Simulation summary

When CoCuAl (Imma) is calculated with GGA-PBEsol, the lattice constant a is 4.593 Å, the lattice constant b is 4.707 Å, the lattice constant c is 6.768 Å, the density is 6.785 g/cm³ and the mean distance to the nearest neighbour is 2.459 Å.
When a 2D form of VSSe (ε_biax = +1% in plane) is calculated with LDA (remark: doubtful), the work function is 5.52 eV.
When tetragonal GaScY2N4 (I4/mmm) is calculated with GGA-PBE, the volume is 13.1 Å³ per atom.
When CaCoHg (Pmc21) is calculated with GGA-PBE, the volume is 23.7 Å³ per atom.
We ran PET-OMat-S (machine-learned potential) on cubic PtCo (Pm-3m) (in the unit cell of CoFe) (remark: without LO-TO splitting) and found that its highest zone-center phonon frequency is 299 cm⁻¹.
Experimentally, WSSe (alloy, P63/mmc) has an optical gap of 1.77 eV (1 layer, micro-photoluminescence peak). We ran HSE06@PBE on WSSe (R3m) and found that its calculated smallest direct gap is 2.360 eV.
We ran PET-OMat-S+D3(BJ) (machine-learned potential) on Sc2InN3 (Immm) and found that its formation energy is -1.35 eV per atom.
When monoclinic AlGaIn2Sb4 (Cm) is calculated with GGA-PBEsol, the formation energy is -0.09 eV per atom.
When tetragonal Ni5PtCoFe (P4/mmm) is calculated with EAM (force field), the bulk modulus is 182 GPa.
We ran GGA-PBEsol on tetragonal PtZrSn3S7 (I4mm) and found that its volume is 22.8 Å³ per atom.
We ran optB88-vdW on orthorhombic Ge3Si5 (Cmm2) and found that its volume is 21.6 Å³ per atom.
We ran GGA-PBEsol on hexagonal Cu5Ca (P6/mmm) and found that its volume is 14.5 Å³ per atom.